Calculated properties

compound	symmetry	functional	heat of formation [eV/atom]	expt.
Fe10AlB3	Fm-3m	r2SCAN	-0.1	-
lanthanum orthophosphate (LaPO4)	No. 198	r2SCAN	-3.2	LaPO4 (P21/c): formation enthalpy = -1994 kJ/mol (powder, 298 K, oxide melt solution calorimetry)
Co1 O6 Sn1 Y2	No. 14	r²SCAN+U+rVV10	-2.8	-
LaSmSiO5	P21/c	r2SCAN	-3.6	-
Ag1 Au2 Ga1	No. 26	PBEsol	-0.1	-
Mo2 N3 W1	No. 8	r2SCAN	-0.5	-
Au1 F6 Ga1 Si1	No. 160	r2SCAN	-2.5	-
Au4 F1 P2 Y1	No. 64	r²SCAN+rVV10	-1.0	-
Al15 Sc1 Ti4	No. 87	r2SCAN	-0.4	-
As1 Ba1 N1 Sn2	No. 2	r2SCAN	-0.5	-
Sc2 Se5 Sr2	No. 36	r2SCAN	-2.1	-
Ir1 O3 V1	No. 2	r²SCAN+U	-1.7	-